DFT results

hexagonal BaCd₅ (P6/mmm) was studied in DFT (r2SCAN), where its ρph(300 K) along the best-conducting direction (r2SCAN) equals 18.46 μΩ-cm, its resistivity anisotropy ρ_max/ρ_min (r2SCAN) equals 1.64, its electrical resistivity due to phonon scattering at 77 K, calculated with Ziman's formula and the r2SCAN functional equals 5.71 μΩ-cm, its temperature coefficient of resistivity (TCR) due to electron-phonon scattering at 300 K, calculated with r2SCAN equals 0.339 % per K, its τ_Drude (300 K, r2SCAN) equals 7.7 fs and its intraband plasma energy at the r2SCAN level equals 5.04 eV.
Within r2SCAN+rVV10, LiCaCl3 (R3c) is found to have a magnetic moment per atom of 0.00 μB/atom.
Within r2SCAN+rVV10, rhombohedral KScO₂ (R3̄m) is found to have an EFG asymmetry parameter η at K of 0.00 and a magnitude of e²qQ/h for ³⁹K of 9.28 MHz.
hexagonal Zn₄InGaO₇ (P6₃/mmc) was studied in r2SCAN+rVV10 with independent particles and HSE06's gap, at 589 nm, where its Δn at 589 nm (for hν < direct Eg) equals 0.007 and its sub-direct-gap refractive index n(589 nm) equals 1.99.
Within evGW0 from r2SCAN, KPb2Ta3O10 (P4/mmm) is found to have a minimum direct band gap (evGW0) of 4.71 eV.
Within DFT (r2SCAN), orthorhombic ordered Ge₀.₅Si₂.₅P₂ (Imm2) is found to have an average volume per atom of 22.9 Å³/atom.
Within hybrid DFT (HSE06), Lu2(CN2)Cl4 (C2/m) is found to have a computed electronic band gap of 4.25 eV.
tetragonal Sr₂CaMgSn₂ (P4̄m2) (temperature: 300, doping: 20) was studied in r2SCAN with spin-orbit coupling, where its n-type conductivity mass at 300 K and a doping level of 10²⁰ cm⁻³ equals 0.68 m₀, its power factor S²σ at optimal electron doping at 300 K for a relaxation time of 10 fs equals 7.9 μW/(cm K²), its maximum n-type power factor along the best axis at 300 K (τ = 10 fs) equals 11.1 μW/(cm K²), its transport effective mass of holes for p = 10²⁰ cm⁻³ at 300 K equals 0.57 m₀, its power factor S²σ at optimal hole doping at 300 K for a relaxation time of 10 fs equals 4.9 μW/(cm K²) and its best-axis power factor S²σ at optimal hole doping at 300 K for a relaxation time of 10 fs equals 7.3 μW/(cm K²).
BaPbS2 (R-3m) was studied in r2SCAN+rVV10, where its mh* along the heaviest direction equals 0.78 m₀, its energy separation between the highest and second-highest valence bands at the VBM k-point equals 0.78 eV, its minimum interband spacing to the next-higher band over near-edge electron states equals 1.26 eV, its minimum energy spacing between the highest and second-highest valence bands near the band edge equals 0.67 eV, its splitting between the spin-up and spin-down conduction band minima equals 0.00 eV and its absolute VBM offset between spin channels equals 0.00 eV.
HoTiB4 (P6/mmm) was studied in DFT (r2SCAN), where its average volume per atom equals 10.1 Å³/atom.
tetragonal ScB₂ (I4₁/amd) was studied in DFT (r2SCAN), where its E_f equals -0.78 eV/atom. Experimentally, ScB2 (AlB2 type, P6/mmm) has a formation enthalpy of -307 kJ/mol (solution calorimetry).
Within DFT (r2SCAN), hexagonal ReB₂ is found to have a computed electronic band gap of 0.00 eV.
orthorhombic NaInSnO₄ (Imma) (temperature: 300) was studied in PET-MAD, anharmonic (SCPH), on a structure that the potential relaxed and DFT didn't, where its lowest static phonon frequency in the supercell at 300 K (SCPH, machine-learned potential) equals 55 cm⁻¹, its static frequency of the softest cell-doubling mode at 300 K (SCPH, machine-learned potential) equals 55 cm⁻¹, its lowest static optical phonon frequency at Γ, if that mode is polar (SCPH, ML potential, 300 K) equals 84 cm⁻¹, its anharmonicity measure σ^A at 300 K (SCPH, MLIP) equals 0.22, its vibrational free energy at 300 K from SCPH with a machine-learned potential equals 35.9 meV atom⁻¹ and its SCPH stabilisation temperature with a machine-learned force field equals 0.0 K.
BaGaSnH (P-3m1) was studied in DFT (r2SCAN), where its crystal density equals 5.58 g/cm³, its energy above the convex hull of competing phases equals 15 meV atom⁻¹ and its atomization energy per atom equals 3.23 eV/atom.
Within hybrid DFT (HSE06), CeTh2O6 (Immm) is found to have a computed electronic band gap of 3.49 eV.
orthorhombic GeBr₂ (Pbcn) was studied in optB86b-vdW, where its average volume per atom equals 30.7 Å³/atom. As measured, GeBr2 (P21/c) has a volume of 30.49 Å³/atom (diffraction).